r2SCAN+rVV10 run on α-PbO [P4/nmm], sheet, 2 layers finished: EA = 2.16 eV
SCAN run on hexagonal tungsten disulphide (WS2) [#194], two-dimensional structure, 2-layer-thick film finished: EA = 4.00 eV; vs experiment: WS2 (R3m): electron affinity = 3.62 eV (film, 1 layer, inverse photoemission with UPS)
PBE+D3 run on trigonal Mg2ZnS3(11-20) surface [#164], film thickness 7.3 Å finished: EA = 3.69 eV
DFT-r2SCAN run on rhombohedral ordered Cd0.5Zn0.5Se(11-20) surface [#160], film thickness 6.2 Å finished: EA = 3.83 eV
DFT-PBE run on ordered Cd0.5Hg0.5Te, (11-20) slab, ~9 Å thick ({110} of the parent cubic lattice) finished: EA = 4.07 eV
PBE+D3(BJ) run on monoclinic In5GaTe3Se3 [#8], two-dimensional structure, 1 monolayer finished: EA = 4.10 eV
PBE+D3(BJ) run on monoclinic SnPtS4 [#10], two-dimensional structure, 2-layer-thick film finished: EA = 4.88 eV
PBE+D3 run on Mg5Zn2O7 [C2/m], (001) surface, 13.2 Å film finished: EA = 2.41 eV